Simulation summary

Crystal; Space group; Theory; Volume [Å³ per atom]; experimental value
magnesium iridium boride MgIr₄B₄; #86; DFT-r2SCAN; 13; -
Nb₁₂CuSn₃ intermetallic; #47; DFT-r2SCAN; 18; -
Cs₃Ag(SeO₄)₂; #164; DFT-r2SCAN; 20; -
C18H14F4N2O2; P-1; r2SCAN+rVV10; 9; volume = 9.65 Å³/atom (100 K, diffraction)
Sr2AgAu3Al4; P-4m2; DFT-r2SCAN; 21; -
Ba₂CaV₂Si₄O₁₄; #1; r2SCAN+U; 14; -
stronalsite (Na₂SrAl₄Si₄O₁₆); -; DFT-r2SCAN; 13; volume = 12.84 Å³/atom (diffraction)
MgRhAu₂ intermetallic; #139; DFT-r2SCAN; 16; -